First-principles data

Task: estimate the HSEsol result for Hg substituting for Cu in 2H-YCuO2 in P63/mmc (1 in 8).
Answer: theoretical widest band gap in the vicinity of the Fermi level 1.426 eV, theoretical electronic gap between occupied and empty levels 1.040 eV, net magnetic moment of the simulation cell (spin only) 1 μ_B and highest spin moment of any atom 0.201 μ_B
When undoped YCuO2 (phase not stated) is measured, the optical gap is 3.5 eV.

Task: estimate the HSE06 result for the Te_S defect (next to 2 Au) in monoclinic LaAuS₂ in Pc, monoclinic (1/16 substitution).
Answer: theoretical widest band gap in the vicinity of the Fermi level 2.455 eV and theoretical electronic gap between occupied and empty levels 2.455 eV

Task: estimate the HSE06 result for the Zn_Cu defect in stannite Cu₂HgSiTe₄ in I4̄2m, tetragonal (1/8 substitution).
Answer: theoretical widest band gap in the vicinity of the Fermi level 0.712 eV and theoretical electronic gap between occupied and empty levels 0.000 eV

Task: estimate the HSE06 result for the Zn_Ag defect in trigonal ScAgSe₂ in P3̄m1, trigonal (1/9 substitution).
Answer: theoretical widest band gap in the vicinity of the Fermi level 1.077 eV and theoretical electronic gap between occupied and empty levels 0.000 eV

Q: What does N12-SX give for Ruddlesden–Popper Ba₃Sn₂O₇?
A: The theoretical widest band gap in the vicinity of the Fermi level is 3.683 eV and the theoretical electronic gap between occupied and empty levels is 3.683 eV.

Q: What does HSE06 give for the Mo_Zn defect in LiNbO3-type zinc metatitanate in R3c, rhombohedral (1/8 substitution)?
A: The theoretical widest band gap in the vicinity of the Fermi level is 2.204 eV, the theoretical electronic gap between occupied and empty levels is 1.466 eV and the net magnetic moment of the simulation cell (spin only) is 2 μ_B.
Experimentally, undoped ZnTiO3 (R-3) has a band gap of 3.06 eV.

Task: estimate the r2SCAN0 result for zircon-type holmium orthovanadate (remark: doubtful).
Answer: theoretical widest band gap in the vicinity of the Fermi level 5.459 eV
Experimentally, it has a band gap of 3.79 eV (optical absorption).

Q: What does HSE06+D3(BJ) give for the Seᵢ⁰ defect in trigonal BiSb₅Se₃Te₆ in P3m1, trigonal (45-atom host supercell)?
A: The theoretical widest band gap in the vicinity of the Fermi level is 0.465 eV and the theoretical electronic gap between occupied and empty levels is 0.465 eV.